According to vdW-DF, a neutral vacancy on the O sublattice (next to 6 Mg) in ordered Mg0.8Zn0.2O [#12] (30 atoms per supercell) has a theoretical widest band gap in the vicinity of the Fermi level of 2.352 eV and a theoretical highest occupied to lowest unoccupied eigenvalue gap of 2.352 eV.
According to GGA-PBEsol, a Zr atom occupying a Ti lattice site in BST 50/50 (BaSrTi2O6) [#38] (substitution level 1/6) has a theoretical widest band gap in the vicinity of the Fermi level of 2.122 eV and a theoretical highest occupied to lowest unoccupied eigenvalue gap of 2.122 eV. In experiments on Ba0.5Sr0.5TiO3 (alloy, Pm-3m), the optical gap is 3.96 eV (film).
According to GGA-PBE, a N atom occupying an O lattice site (site 6 of 10) in tantalum vanadium oxide (Ta3VO10) [#6] (10% N doping) has a theoretical widest band gap in the vicinity of the Fermi level of 0.250 eV and a theoretical highest occupied to lowest unoccupied eigenvalue gap of 0.000 eV.
At the DFT-LDA level, a P atom occupying a Si lattice site in ordered Ge0.75Si0.25 [#12] (substitution level 1/12) shows a theoretical widest band gap in the vicinity of the Fermi level of 0.254 eV and a theoretical highest occupied to lowest unoccupied eigenvalue gap of 0.000 eV.
According to HSE06 hybrid DFT, a Ge atom occupying a Ga lattice site in ordered Sc0.5Ga0.5N [#166] (substitution level 1/7) has a theoretical widest band gap in the vicinity of the Fermi level of 2.546 eV and a theoretical highest occupied to lowest unoccupied eigenvalue gap of 0.000 eV.
According to SCAN, neutral antisite Mo on the W sublattice in ordered W0.5Mo0.5O3 [#99] (32 atoms per supercell) has a theoretical widest band gap in the vicinity of the Fermi level of 0.330 eV and a theoretical highest occupied to lowest unoccupied eigenvalue gap of 0.330 eV.
According to GGA-PBE, a neutral N vacancy (site 7 of 8) in YGaAl6N8 [Pm] (32-atom cell) has a theoretical widest band gap in the vicinity of the Fermi level of 1.691 eV and a theoretical highest occupied to lowest unoccupied eigenvalue gap of 0.000 eV.
According to GGA-PBE, an In atom occupying a Sn lattice site (site 2 of 2) in cadmium zinc tin oxide (CdZnSn2O6) [#146] (substitution level 1/8) has a theoretical widest band gap in the vicinity of the Fermi level of 1.042 eV and a theoretical highest occupied to lowest unoccupied eigenvalue gap of 0.000 eV.
According to GGA-PBE, Zn substituting for In (next to 2 As and 2 P) in In3Ga3P5As [Cm] (16.7% Zn) has a theoretical widest band gap in the vicinity of the Fermi level of 0.529 eV and a theoretical highest occupied to lowest unoccupied eigenvalue gap of 0.000 eV.
According to GGA-PBEsol, a Se atom occupying a Br lattice site (site 3 of 3) in potassium hexabromostannate(IV) (K2SnBr6) [#14] (8.33% Se doping) (remark: doubtful: the cells may differ in a second way, such as a distortion that only some of them made, so their differences needn't come from the stated change) has a theoretical widest band gap in the vicinity of the Fermi level of 2.047 eV and a theoretical highest occupied to lowest unoccupied eigenvalue gap of 0.401 eV.
According to PBE0, a neutral O vacancy (3-fold site) in ZrO2 [Pca21] (24-atom cell) has a theoretical widest band gap in the vicinity of the Fermi level of 3.409 eV and a theoretical highest occupied to lowest unoccupied eigenvalue gap of 2.414 eV. Experiment gives undoped ZrO2 (phase not stated) a band gap of 5.8 eV.
At the mBJ level, an Al atom occupying a B lattice site in zinc-blende boron nitride (substitution level 1/27) shows a theoretical widest band gap in the vicinity of the Fermi level of 5.651 eV and a theoretical highest occupied to lowest unoccupied eigenvalue gap of 5.651 eV. Experimentally, undoped BN (zincblende, F-43m) has a band gap of 6.4 eV (300 K, indirect).
At the vdW-DF level, a neutral vacancy on the N sublattice (next to 1 Si) in zinc silicon nitride (ZnSiN2) [#160] (28 atoms per supercell) shows a theoretical widest band gap in the vicinity of the Fermi level of 1.181 eV and a theoretical highest occupied to lowest unoccupied eigenvalue gap of 0.115 eV.
At the GGA-PBE level, a Zn atom occupying an Ag lattice site in chalcopyrite silver indium disulfide (substitution level 1/8) shows a theoretical widest band gap in the vicinity of the Fermi level of 0.254 eV and a theoretical highest occupied to lowest unoccupied eigenvalue gap of 0.000 eV. When undoped AgInS2 (chalcopyrite, I-42d) is measured, the band gap is 1.9 eV (direct, at unspecified low temperature, electroreflectance).
At the PW91 level, 6H-carborundum shows a theoretical widest band gap in the vicinity of the Fermi level of 2.053 eV and a theoretical highest occupied to lowest unoccupied eigenvalue gap of 2.053 eV. Experiment gives it a band gap of 2.9 eV (6H, 298 K).
At the PBE0 level, a Se atom occupying a Cl lattice site in bismuth tellurium chloride (BiTeCl) [#186] (substitution level 1/8) shows a theoretical widest band gap in the vicinity of the Fermi level of 1.280 eV, a theoretical highest occupied to lowest unoccupied eigenvalue gap of 0.738 eV, a net magnetic moment of the simulation cell (spin only) of 0.998 μ_B and a maximum site-projected spin moment of 0.240 μ_B. When undoped BiTeCl (polar hexagonal layered, P63mc) is measured, the band gap is 0.7 eV (optical spectroscopy).
At the HSE06 hybrid DFT level, a Cd atom occupying a Zn lattice site in magnesium zinc oxide (Mg2ZnO3) [#164] (substitution level 1/6) shows a theoretical widest band gap in the vicinity of the Fermi level of 3.751 eV and a theoretical highest occupied to lowest unoccupied eigenvalue gap of 3.751 eV.
At the DFT-LDA level, a N atom occupying an O lattice site in CaCl2-type titanium(IV) oxide (1-in-32 doping, with -1.5% equibiaxial strain parallel to (100)) shows a theoretical widest band gap in the vicinity of the Fermi level of 1.092 eV and a theoretical highest occupied to lowest unoccupied eigenvalue gap of 0.542 eV. In experiments on undoped TiO2 (phase not stated), the band gap is 3.0 eV (bulk).
At the GGA-PBEsol level, a Ge atom occupying a P lattice site (site 3 of 7) in Al4Ga4P7As [#156] (4.76% Ge doping) shows a theoretical widest band gap in the vicinity of the Fermi level of 0.810 eV and a theoretical highest occupied to lowest unoccupied eigenvalue gap of 0.000 eV.
At the HSE06@PBE level, a Si atom occupying a Ge lattice site in chalcopyrite-type zinc germanium diphosphide (substitution level 1/8) shows a theoretical widest band gap in the vicinity of the Fermi level of 1.850 eV and a theoretical highest occupied to lowest unoccupied eigenvalue gap of 1.850 eV. As measured, undoped ZnGeP2 (I-42d) has a band gap of 2.2 eV.
According to HSE06 hybrid DFT, a neutral Y-on-Sc antisite (site 1 of 3) in YSc5N6 [P2/m] (24-atom cell) has a theoretical widest band gap in the vicinity of the Fermi level of 0.912 eV and a theoretical highest occupied to lowest unoccupied eigenvalue gap of 0.912 eV.
At the HSE06@PBE level, ZnMgGe2O6 [#146] shows a theoretical widest band gap in the vicinity of the Fermi level of 4.836 eV and a theoretical highest occupied to lowest unoccupied eigenvalue gap of 4.836 eV.
At the HSE06@PBE level, magnesium zinc oxide (MgZn2O3) [#44] (+1% in-plane biaxial strain, (100)-oriented (pseudocubic {110})) shows a theoretical widest band gap in the vicinity of the Fermi level of 3.162 eV and a theoretical highest occupied to lowest unoccupied eigenvalue gap of 3.162 eV. As measured, MgZn2O3 (alloy, P63mc) has a band gap of 3.99 eV (film, optical transmission).
According to HSE06+D4, indium gallium aluminum phosphide (In2Ga3AlP6) [#156] has a theoretical widest band gap in the vicinity of the Fermi level of 1.525 eV and a theoretical highest occupied to lowest unoccupied eigenvalue gap of 1.525 eV.
At the revPBE level, a neutral vacancy on the In sublattice (site 1 of 3) in ordered Ga0.5In1.5O3 [#146] (40 atoms per supercell) shows a theoretical widest band gap in the vicinity of the Fermi level of 1.456 eV and a theoretical highest occupied to lowest unoccupied eigenvalue gap of 0.000 eV.
At the DFT-LDA level, α-stannous selenide shows a theoretical widest band gap in the vicinity of the Fermi level of 0.521 eV and a theoretical highest occupied to lowest unoccupied eigenvalue gap of 0.521 eV. Experiment gives it a band gap of 0.88 eV (polycrystal, 95% dense, UV-Vis-NIR reflectance).
At the PBE0 level, neutral antisite Sb on the Bi sublattice (site 3 of 3) in GeBi3SbTe7 [#156] (36 atoms per supercell) shows a theoretical widest band gap in the vicinity of the Fermi level of 1.150 eV and a theoretical highest occupied to lowest unoccupied eigenvalue gap of 1.150 eV.
At the optB86b-vdW level, Tl3AsS3 [#160] shows a theoretical widest band gap in the vicinity of the Fermi level of 0.767 eV and a theoretical highest occupied to lowest unoccupied eigenvalue gap of 0.767 eV.
According to r2SCAN meta-GGA, a Na atom occupying a Mg lattice site in ordered Mg0.5Hg0.5Te [#160] (substitution level 1/7) has a theoretical widest band gap in the vicinity of the Fermi level of 0.639 eV.
At the GW (G0W0@PBE) level, a Zr atom occupying a Hf lattice site in hafnium(IV) oxide (HfO2) [#29] (25% Zr doping) shows a theoretical widest band gap in the vicinity of the Fermi level of 5.634 eV and a theoretical highest occupied to lowest unoccupied eigenvalue gap of 5.634 eV. When undoped HfO2 (phase not stated) is measured, the band gap is 5.65 eV (300 K).
According to HSE06@PBE, a neutral O interstitial in ZnO [F-43m] (32-atom cell) has a theoretical widest band gap in the vicinity of the Fermi level of 2.274 eV and a theoretical highest occupied to lowest unoccupied eigenvalue gap of 2.274 eV. Experimentally, undoped ZnO (zinc blende, F-43m) has a band gap of 3.27 eV.
At the PBE0@PBE level, a neutral vacancy on the O sublattice in ordered Mg0.5Zn0.5O [#166] (28 atoms per supercell) shows a theoretical widest band gap in the vicinity of the Fermi level of 4.278 eV and a theoretical highest occupied to lowest unoccupied eigenvalue gap of 4.278 eV. In experiments on Mg0.5Zn0.5O (alloy), the band gap is 4.5 eV (film).